DFT results

Within BEEF-vdW, TiNbN (P4/nmm, No. 129) is found to have a volume of 13.1 Å³/atom. Within vdW-DF2, AuI (Cmcm, No. 63) is found to have a volume of 40.1 Å³/atom. As measured, AuI (P42/ncm) has a volume of 32.48 Å³/atom (diffraction). TaCaNO2 (I4/mcm, No. 140) was studied in r²SCAN, where its volume equals 12.2 Å³/atom. Within GGA-PBEsol, PbCd4S3Se2 (R3m) is found to have a volume of 27.7 Å³/atom. Within r²SCAN, TaInO4 (P1, No. 1) is found to have a volume of 12.2 Å³/atom. Experimentally, TaInO4 (P2/c) has a volume of 11.98 Å³/atom (diffraction). Within rev-vdW-DF2, WTaS2Te2 (P3m1, No. 156) (biaxial ε∥ = -3.6%, (0001) plane) is found to have a volume of 20.8 Å³/atom. Al9Ag2Cu4 (C2/m, No. 12) (+1.5% uniaxial strain parallel to [010]) was studied in GGA-PBEsol, where its volume equals 14.8 Å³/atom. Within GGA-PBEsol, PbSn2Si5 (Cmm2, No. 35) is found to have a volume of 25.3 Å³/atom. Within BEEF-vdW, Ni5Pt3 (I-4m2, No. 119) is found to have a volume of 13.1 Å³/atom. Cu7Hg3 (C2/m, No. 12) was studied in PET-MAD-S 1.6 (machine-learned potential), where its volume equals 14.3 Å³/atom. Within MACE-MPA-0 (machine-learned potential), TlFe2Te3 (Cmcm, No. 63) is found to have a volume of 28.3 Å³/atom. ErCr2Ga2 (I4/mmm) was studied in GGA-PBEsol, where its volume equals 16.6 Å³/atom. Ir3SnO8 (Immm, No. 71) was studied in MACE-MPA-0 (machine-learned potential), where its volume equals 11.5 Å³/atom. Within PET-OMat-S (machine-learned potential), AlHfGe (Cmcm, No. 63) (biaxial ε∥ = -1.5%, (001) plane) is found to have a volume of 17.8 Å³/atom. Zr3Mg5 (I4/mmm, No. 139) was studied in GGA-PBEsol, where its volume equals 21.5 Å³/atom. Within PET-OMat-S (machine-learned potential), NpN2 (Fm-3m, No. 225) is found to have a volume of 11.9 Å³/atom. In experiments on NpN2 (Fm-3m), the volume is 12.57 Å³/atom (298 K, diffraction).